Simulation summary

With r2SCAN, we obtain for RuIr5 (C2/m) a cell length a of 4.694 Å, a b of 8.134 Å, a c-axis length of 4.694 Å, a D_calc of 20.88 g/cm^3, an average nearest-neighbor distance of 2.699 Å and a β (conventional cell) of 109.5 deg.
With PBE+U, we obtain for Sr4Mn2O7 (Cmce) a cell length a of 12.75 Å, a b of 5.551 Å and a c-axis length of 10.81 Å.
With PBE, we obtain for a two-dimensional crystal of Sn2SSe3 a cell length a of 3.823 Å, a b of 13.21 Å, an average nearest-neighbor distance of 2.669 Å and a thickness d from the bottommost to the topmost atom of 3.361 Å.
With PBE, we obtain for α-Ge3N4 (-1% uniaxial strain along [0001]) a cell length a of 8.316 Å, a c-axis length of 5.940 Å, a D_calc of 5.114 g/cm^3, an average nearest-neighbor distance of 1.846 Å, a minimum first-shell distance around Ge of 1.838 Å and a distance from germanium to the furthest atom in its first coordination sphere of 1.863 Å. As measured, unstrained Ge3N4 (α, P31c) has a = 8.196, c = 5.93 Å and a density of 5.25 g/cm³.
With PBE+D3(BJ), we obtain for AuAlTeSe (Pmm2) (at 2 GPa) a cell length a of 4.030 Å, a b of 4.069 Å, a c-axis length of 5.500 Å, a D_calc of 7.928 g/cm^3, an average nearest-neighbor distance of 2.640 Å and a minimum first-shell distance around Te of 2.726 Å.
Calculations on AsSb3Se3Te3 (Cm) (at 4 GPa) with PBE+D3(BJ) yield a cell length a of 14.11 Å, a b of 3.955 Å, a c-axis length of 9.164 Å, a D_calc of 6.890 g/cm^3, an average nearest-neighbor distance of 2.703 Å and a minimum first-shell distance around As of 2.566 Å.
With PBE, we obtain for γ-CuTi-type TiAg a cell length a of 2.912 Å, a c-axis length of 8.232 Å, a D_calc of 7.409 g/cm^3, an average nearest-neighbor distance of 2.851 Å, a minimum first-shell distance around Ag of 2.912 Å and a distance from silver to the furthest atom in its first coordination sphere of 2.959 Å. Measurements on TiAg (P4/nmm) find a = 2.903 Å.
Calculations on KBiHf2O6 (P4/mmm) with r2SCAN yield a cell length a of 4.085 Å, a c-axis length of 8.183 Å, a D_calc of 8.526 g/cm^3 and an average nearest-neighbor distance of 2.201 Å.
With PBE, we obtain for Co2PtPd (Pmmm) (no spin) a cell length a of 2.674 Å, a b of 3.622 Å, a c-axis length of 5.358 Å, a D_calc of 13.42 g/cm^3 and an average nearest-neighbor distance of 2.610 Å.
With r2SCAN, we obtain for cubic perovskite LaAlO3 (+1.6% uniaxial strain along [111]) a cell length a of 3.797 Å, a D_calc of 6.490 g/cm^3, an average nearest-neighbor distance of 2.052 Å, a minimum first-shell distance around Al of 1.898 Å, a distance from aluminum to the furthest atom in its first coordination sphere of 1.898 Å and a mean transverse normal strain of -0.287 %. When unstrained LaAlO3 (Pm-3m) is measured, a = 3.812 Å (diffraction). When unstrained LaAlO3 (pseudocubic perovskite, R-3c) is measured, the density is 6.51 g/cm³ (single crystal, 298 K).
With PBEsol, we obtain for hcp Hf (P6_3/mmc) (at 1.5 GPa) a cell length a of 3.142 Å, a c-axis length of 4.975 Å, a D_calc of 13.94 g/cm^3, an average nearest-neighbor distance of 3.079 Å, a minimum first-shell distance around Hf of 3.079 Å and a distance from hafnium to the furthest atom in its first coordination sphere of 3.142 Å. Experiment gives Hf (hcp (A3 type), P63/mmc) at ambient pressure a density of 13.3 g/cm³ (293 K, X-ray density). Experiment gives Hf (hcp, P63/mmc) at ambient pressure a = 3.195, c = 5.051 Å.
With PBE, we obtain for In4NP3 (R3m) (-1% uniaxial strain along [1-100]) a cell length a of 4.036 Å, a c-axis length of 39.98 Å, a D_calc of 4.966 g/cm^3, an average nearest-neighbor distance of 2.424 Å, a minimum first-shell distance around P of 2.522 Å and a distance from phosphorus to the furthest atom in its first coordination sphere of 2.580 Å.